ReO3-type ScF₃ was studied in vdW-DF2 (remark: without LO-TO splitting), where its highest Γ-point phonon frequency equals 461 cm^-1. Experiment gives it a highest zone-centre phonon of 520 cm⁻¹ (powder, infrared absorption band). GeSb2Se4 (R-3m) (+1.12% shear strain between [11-20] and [0001]) was studied in DFT-PBEsol, where its E_strained − E_unstrained equals 0.350 meV atom⁻¹ and its σ_shear equals 0.414 GPa. Within DFT-PBEsol, Li₂TiTa (#25) (in the Li₂ScTa lattice) is found to have a DOS near E_F (about ±0.2 eV) of 0.734 states/eV per atom and an average band velocity magnitude at E_F of 3.444 10⁵ m/s. Within DFT-PBE, Ba₂TiTaO₆ (#123) (-3% equibiaxial strain in (001)) is found to have a volume per atom of 13.1 A^3/atom. rock-salt CdTe (#225) (-3% equibiaxial strain in (001)) was studied in DFT-r2SCAN, where its volume per atom equals 27.2 A^3/atom. As measured, unstrained CdTe (F-43m) has a volume of 34.01 Å³/atom (diffraction). Fe₃Ni₅ (#6) was studied in DFT-PBE, where its DOS near E_F (about ±0.2 eV) equals 0.909 states/eV per atom, its spin polarization near the Fermi level equals -62.42 % and its highest spin magnetic moment among all atomic sites equals 2.766 μ_B. Within DFT-PBE, Li₂ZrMoO₆ (#146) (at 7.5 gigapascals) is found to have an a-axis lattice constant of 5.102 Å, a unit cell dimension c of 13.78 Å, a mass per unit volume of 4.765 g/cm3, a mean nearest-neighbour distance of 1.911 Å, a minimum first-shell coordination distance d_min of Zr of 1.987 Å and a longest Zr–neighbour distance in the first coordination sphere of 1.987 Å. ideal beta-cristobalite SiO₂ (at 3 gigapascals) was studied in DFT-PBEsol (remark: doubtful), where its harmonic mean of the directional hole effective masses equals 1.524 m_0. CdZnTe₂ (#160) (-3.6% equibiaxial strain in (0001)) was studied in DFT-PBE, where its harmonic mean of the directional hole effective masses equals 0.166 m_0, its E_strained − E_unstrained equals 21.44 meV atom⁻¹ and its average in-plane stress (σ_xx + σ_yy)/2 (tensile > 0) equals -2.927 GPa. Within DFT (LDA), Mo₂Se₃Te (#156) (+0.75% equibiaxial strain in (0001)) is found to have a CBM effective mass of 0.52 m_0. Within revTPSS, a nanosheet of C (-1% in-plane biaxial strain) is found to have a work function of 4.06 eV. Ge₅SiN₈ (#166) (uniaxial strain ε = -3.6% along [1-100]) was studied in HSE06@PBE, where its calculated minimum direct band gap equals 3.061 eV. Within DFT-PBEsol, AgAlGe (#216) is found to have a DOS near E_F (about ±0.2 eV) of 0.237 states/eV per atom, an average band velocity magnitude at E_F of 8.430 10⁵ m/s, a single-crystal elastic constant C11 of 82.59 GPa, a single-crystal elastic constant C12 of 76.34 GPa and a single-crystal elastic constant C44 of -3.18 GPa. Within DFT-r2SCAN, ZnV₂O₆ (#5) (remark: doubtful: this method may have relaxed the cell to another structure than the given one) is found to have a harmonic mean of the directional hole effective masses of 2.231 m_0. ZrMo₂O₈ (#15) (+3% equibiaxial strain in (010)) was studied in PET-OMat-S (machine-learned potential), where its volume per atom equals 13.8 A^3/atom. As measured, unstrained ZrMo2O8 (C2/c) has a volume of 13.00 Å³/atom (diffraction). SnSi7 (Pm) (-1.5% biaxial strain in the (001) plane, other dimensions held) was studied in GFN1-xTB (tight binding), where its E_strained − E_unstrained equals 6.228 meV atom⁻¹ and its average in-plane stress (σ_xx + σ_yy)/2 (tensile > 0) equals -2.991 GPa.